Measurements on HgK2O2 (I4/mmm) find a volume of 21.42 Å³/atom (diffraction). With PET-OMat-S (machine-learned potential), we obtain for HgK2O2 (I4/mmm) a volume of 22.6 Å³/atom. Calculations on Cu2MnAgF7 (C2/m) with r2SCAN yield a net moment of 0.57 μB/atom. Experimentally, CsBr (Pm-3m) has a density of 4.46 g/cm³ (single crystal, 298 K) and a = 4.29 Å (cubic CsCl type, quoted experimental value). With PBEsol, we obtain for CsCl-type CsBr (Pm-3m) a density of 4.609 g/cm³, a mean distance to the nearest neighbour of 3.679 Å, a lattice constant a of 4.248 Å and a mean distance from the Cs site to its 8 nearest neighbours of 3.679 Å. Calculations on ReWS4 (Cm) (biaxially strained by +1.5% in the (100) plane) with r²SCAN+D3(BJ) yield a lattice constant a of 12.31 Å, a lattice constant b of 3.210 Å, a lattice constant c of 5.583 Å, a density of 7.592 g/cm³, a mean distance to the nearest neighbour of 2.388 Å and a shortest distance from W to its first shell of neighbours of 2.399 Å. Calculations on ordered CdS0.5Se0.5 (P3m1) with PET-OMAD-S (machine-learned potential) yield a volume of 26.4 Å³/atom. Measurements on GaP (sphalerite, F-43m) find a band gap of 2.35 eV (298 K). With r2SCAN, we obtain for gallium monophosphide (P63/mmc) a computed band gap of 0.83 eV. With LDA, we obtain for a 2D form of Zn2NBr (biaxial in-plane strain ε = +1%) a lowest optical phonon at the zone centre (negative if imaginary) of 74.27 cm⁻¹. With HSEsol, we obtain for LaY2LuO6 (P3m1) a computed smallest direct gap of 5.680 eV. With PBE, we obtain for SbTaO4 (Cmmm) an elastic Debye temperature of 406.1 K. With PET-OMat-S (machine-learned potential), we obtain for VZrO4 (Pmc21) a volume of 18.8 Å³/atom. Calculations on Sr2Li2CTe (Pmn21) with PET-OMat-S (machine-learned potential) yield a volume of 23.2 Å³/atom. Experimentally, unstrained HfSiO4 (amorphous) has a static permittivity of 11. Calculations on HfSiO4 (Cmmm) (+3% shear strain between [010] and [100]) with PBEsol yield a static permittivity of 21.8. Calculations on Al4PAs2Sb (P3m1) with r2SCAN (remark: without LO-TO splitting) yield a top optical phonon of 437 cm-1. With LDA, we obtain for ZnMnTe2 (R3m) (remark: not the ground state) a volume of 27.9 Å³/atom. Calculations on NbTaO5 (Pmc21) (biaxially strained by +1.5% in the (010) plane) with r2SCAN yield a mean electron mass of 0.81 m_e. With SevenNet-l3i5 (machine-learned potential), we obtain for Al2Ga3As4Sb (R3m) (biaxially strained by +2.4% in the (0001) plane) a volume of 25.6 Å³/atom.